Calculated properties

Crystal & Space group & System & experimental value & Theory & Remark & Result \\
\hline
Ag4MgTi & Cmmm & under uniaxial strain of +0.75% in the [100] direction & - & DFT-PBEsol & - & density of states within about 0.2 eV of the Fermi level 0.486 states/eV per atom; energy relative to the unstrained cell 0.546 meV/atom; uniaxial stress, positive in tension 1.251 GPa \\
C4H7BrINS2 & Cc & - & - & DFT (LDA) & - & calculated band gap 2.28 eV \\
Ag3AlB8 & P6/mmm & with the lattice vectors of Mg3AlB8 & - & DFT-PBEsol & - & density of states within about 0.4 eV of the Fermi level 0.235 states/eV per atom \\
Ca2Cu2O2S2Zn & I4/mmm & ε_biax = -1.5% in the (100) plane & - & MS1 & - & calculated smallest direct gap 1.641 eV \\
AgCuGa4NiPt & Pmm2 & - & - & SevenNet-l3i5 (machine-learned potential) & without LO-TO splitting & highest zone-center phonon frequency 209 cm-1 \\
Fe5B2Si & I4/mcm & - & a = 5.54, c = 10.32 Å (Cr5B3 type) & DFT-PBEsol & - & lattice constant a 5.465 Å; lattice constant c 10.17 Å; density 7.194 g/cm³; mean distance to the nearest neighbour 2.092 Å; shortest distance from Fe to its first shell of neighbours 2.118 Å; longest distance from Fe to its first shell of neighbours 2.173 Å \\
Al3Fe8 & R-3m & without spin polarization & - & MS2 & doubtful: it includes the strain energy of another functional's geometry & energy relative to the ferromagnetic start 417.7 meV per Fe atom \\
MnGe (manganese monogermanide) & Pm-3m & - & - & DFT (r2SCAN) & - & density 6.512 g/cm³; mean distance to the nearest neighbour 2.764 Å; lattice constant a 3.192 Å; mean distance from the Ge site to its 8 nearest neighbours 2.764 Å \\
Ga3InS4 & R3m & - & - & rev-vdW-DF2 & - & volume 23.0 Å³/atom \\
NbO6TaV2 & R3 & ferromagnetic & - & hybrid DFT (HSE06) & - & calculated band gap 0.00 eV \\
BaTi2O5 & Pnma & -0.8% uniaxial strain along [010] & - & hybrid DFT (HSE06) & - & calculated smallest direct gap 4.717 eV \\
CdSSnTe & Cm & - & - & BLYP & doubtful: it includes the strain energy of another functional's geometry & formation energy -0.27 eV/atom \\
Fe4Mn & C2/m & - & - & MEAM (force field) & - & volume 11.8 Å³/atom \\
C11H13ClN2O & P-1 & +1% uniaxial strain along [100] & unstrained C11H13ClN2O (P-1): volume = 9.93 Å³/atom (296 K, diffraction) & rVV10 & - & volume 9.5 Å³/atom \\
In4GaN5 & I-4 & +2.4% biaxial strain in the (001) plane & - & PET-OMat-S+D3(BJ) (machine-learned potential) & - & energy relative to the unstrained cell 8.203 meV/atom; mean in-plane stress, positive in tension 3.531 GPa \\
Ti4CoCu8Al3 & P4/mmm & -0.8% biaxial strain in the (001) plane & - & HISS & - & calculated band gap 0.00 eV \\
O11SrTa4 & P6322 & at 12 GPa & O11SrTa4 (P6322) at ambient pressure: a = 6.254, c = 12.332 Å (295 K, diffraction) & hybrid DFT (HSE06) & - & lattice constant a 6.118 Å; lattice constant c 12.16 Å; density 8.321 g/cm³; mean distance to the nearest neighbour 1.986 Å; shortest distance from O to its first shell of neighbours 1.936 Å; longest distance from O to its first shell of neighbours 2.013 Å \\
Cd4SSeTe2 & P-4m2 & - & - & SevenNet-l3i5 (machine-learned potential) & - & lowest optical phonon at the zone centre (negative if imaginary) 31.38 cm⁻¹ \\
In4S3Se5 & Cm & ordered Cm structure with 33% unlike-atom pairs & - & rVV10 & - & energy relative to the Cm order with 44% unlike pairs -0.540 meV/atom \\
MgMnTeO6 & P312 & - & - & PET-OMat-S (machine-learned potential) & not the ground state & elastic constant C44 45.20 GPa; Poisson's ratio (Hill average) 0.268; longitudinal speed of sound in a polycrystal 6.375 km/s; transverse speed of sound in a polycrystal 3.591 km/s; elastic Debye temperature 530.9 K \\
Al5As5GaSb & Pmm2 & shear strain of +3% between the [100] and [010] directions & - & hybrid DFT (HSE06) & doubtful & mean electron effective mass 0.29 m_e \\
Ta2N (tantalum heminitride) & P-31m & ε_biax = -1.5% in the (0001) plane & - & PET-OMat-S (machine-learned potential) & - & energy relative to the unstrained cell 8.289 meV/atom; mean in-plane stress, positive in tension -6.705 GPa \\
HfGe2 (hafnium digermanide) & P6/mmm & - & - & DFT-PBEsol & - & density of states within about 0.2 eV of the Fermi level 0.537 states/eV per atom; mean Fermi velocity 6.824 10⁵ m/s; energy relative to the Cmcm structure 542.1 meV/atom \\
Al11Cr4 & P-1 & at 12 GPa & - & DFT-PBEsol & doubtful: the cells may differ in a second way, such as a distortion that only some of them made, so their differences needn't come from the stated change & volume 13.1 Å³/atom \\